Formula, Symmetry, Case, Theory, Volume [Å³ per atom], measured
Fr2CuAgO4 (francium copper silver oxide), "Amm2, #38", -, r2SCAN, 24, -
A15 tantalum, -, -, r2SCAN, 18, Ta (P-421m): volume = 18.41 Å³/atom (diffraction)
MgCd2Se2Te, "Imm2, #44", -, r2SCAN, 30, -
Fe6Co2NiSi3, Imm2, -, r2SCAN, 11, -
MgPtPd2, P4/mmm, -1% biaxial strain in the (001) plane, r2SCAN, 15, -
hR24-tungsten triboride, -, -, r2SCAN+SOC, 9, -
LaFeSi3 (lanthanum iron silicide), "I4mm, #107", -, LAK, 17, -
Ba3In2O5Se, "P4/mmm, #123", -, LDA, 18, -
Hf-Mo-Tl-In compound Hf6Mo3Tl2In, "Cmmm, #65", -, r2SCAN, 20, -
RbK2InCl4 (rubidium potassium indium chloride), "P2/m, #10", -, LDA, 30, -
In2Ga3N3As2, "R3m, #160", -, r2SCAN+D3(BJ)-ATM+SOC, 17, -
In2Ga2AlSb5, R3m, -, PET-OMAD-S (machine-learned potential), 31, -
CdHg5Te6 (cadmium mercury telluride), "P3m1, #156", -, r2SCAN, 35, -
PbCd3S4 (lead cadmium sulfide), "Cm, #8", "(100) biaxial strain, ε = +1%", HSE06, 27, -
WTaPd4, P4/mmm, -, PET-OMAD-S (machine-learned potential), 15, -
Ba2InAsO6, "Fm-3m, #225", -, LAK, 14, -
germanium ditelluride (GeTe2), "Fdd2, #43", "(001) biaxial strain, ε = +3%", PBEsol, 37, -
Sc-Ni-Ir compound Sc2NiIr, "Cmmm, #65", -, r2SCAN+rVV10, 16, -
WMoSe2S2, P1, -, rVV10, 20, -
Mg-In-Sc-Cu compound Mg2InSc3Cu6, "Immm, #71", -, HSE06, 16, -
Ti2Te (titanium telluride), "I4/mmm, #139", -, LDA, 17, -
Ag-Sn compound AgSn4, "Ccce, #68", -, PBEsol, 25, -
SnSi7 (tin silicide), "P3m1, #156", -, PBEsol, 22, -
NbNi2In, P4/mmm, -, SevenNet-0 (machine-learned potential), 15, -